Computed values

Calculations on Na2H2OS (Pm) (-0.8% uniaxial strain along [001]) with DFT (PBEsol) yield a calculated band gap of 2.9 eV.
With r2SCAN meta-GGA, we obtain for Ru5Pt3 (P-6m2) (+1% biaxial strain in the (0001) plane) a strain normal to the (0001) plane of -0.823 %.
With CHGNet 0.3.0 (machine-learned potential), we obtain for CSi3 (R3m) (remark: without LO-TO splitting) a highest zone-center phonon frequency of 679 cm⁻¹.
Calculations on TiMoCoAl (F-43m) with DFT (PBE) yield a net magnetic moment of 0.7 μB per atom.
Calculations on Hf2ZrTiO8 (R3m) (at 8 GPa) with r²SCAN+D3(BJ)-ATM yield a hole mass (harmonic mean over directions) of 0.745 m_e.
Calculations on Ga2TeSe (R3m) (-1.5% biaxial strain in the (0001) plane) with MACE-MPA-0+D3(BJ) (machine-learned potential) yield a volume of 26 Å³ per atom.
Experimentally, unstrained Ti2N (I41/amd) has a volume of 12.58 Å³/atom (diffraction). Calculations on delta′-dititanium nitride (-3% biaxial strain in the (001) plane) with PET-OMat-S (machine-learned potential) yield a volume of 12 Å³ per atom.
With DFT (PBE), we obtain for Cs2AuMnCl6 (P-3m1) (at 4 GPa) a volume of 25 Å³ per atom.
Calculations on AlBN2 (P3m1) (at 8 GPa) with AM05 yield a static dielectric constant of 10.
Calculations on MgHfSi2O7 (C2) with DFT (PBEsol) yield a calculated smallest direct gap of 4.819 eV.
Experiment gives unstrained SiO2 (P41212) a volume of 14.35 Å³/atom (diffraction). Calculations on low cristobalite (silicon dioxide) (-1% uniaxial strain along [001]) with SevenNet-l3i5 (machine-learned potential) yield a volume of 15 Å³ per atom.
Calculations on Cu2Cd3P10 (R3m) (+0.5% uniaxial strain along [1-100]) with DFT (PBE) yield an energy relative to the unstrained cell of 0.180 meV/atom and a uniaxial stress, positive in tension of 0.582 GPa.
With PBE+D3(BJ), we obtain for MoReS2Se2 (P-6m2) a density of 7.479 g/cm³, a mean distance to the nearest neighbour of 2.458 Å, a lattice constant a of 3.260 Å, a lattice constant c of 12.16 Å and a mean distance from the Mo site to its 6 nearest neighbours of 2.525 Å.
Calculations on IrCo (R-3m) (+1.6% uniaxial strain along [11-20]) with DFT (PBE) (remark: not the ground state) yield a calculated band gap of 0.0 eV.
Calculations on VZrTi2Si8 (Amm2) with DFT (PBEsol) yield a formation energy of -0.6 eV per atom.
Calculations on Ru2CoCu (Pmm2) with r2SCAN meta-GGA yield a net magnetic moment of 0.6 μB per atom.
Calculations on TaP (P-6m2) with r2SCAN meta-GGA yield a density of states within about 0.2 eV of the Fermi level of 0.140 states/eV per atom.
Calculations on CsRbFCl (P4mm) with vdW-DF-cx yield an elastic constant C33 of 26.47 GPa, an elastic constant C44 of 3.99 GPa, a Poisson's ratio (Hill average) of 0.313, a longitudinal speed of sound in a polycrystal of 2.810 km/s, a transverse speed of sound in a polycrystal of 1.467 km/s and an elastic Debye temperature of 151.4 K.
Calculations on Li2InAlTe4 (I-4) with r2SCAN meta-GGA (remark: doubtful: it includes the strain energy of another functional's geometry) yield a formation energy of -0.8 eV per atom.
Calculations on BiFeO2S (P4mm) with DFT (PBE) (remark: not the ground state) yield a volume of 17 Å³ per atom.
Calculations on P3Sb (Pm) with DFT (PBEsol) yield a volume of 20 Å³ per atom.
Calculations on GeSb2Se4 (I-4m2) with r2SCAN meta-GGA yield a density of 5.741 g/cm³, a mean distance to the nearest neighbour of 2.818 Å, a lattice constant a of 5.698 Å, a lattice constant c of 11.26 Å and a mean distance from the Se site to its first shell of neighbours of 2.841 Å.
With rSCAN, we obtain for a sheet of Ge2TeSe (+2% uniaxial strain along a shortest lattice vector) a calculated smallest direct gap of 1.025 eV.
Calculations on Pt2Hg2O7 (Fd-3m) with AM05 (remark: doubtful) yield a density of states within about 0.4 eV of the Fermi level of 0.504 states/eV per atom.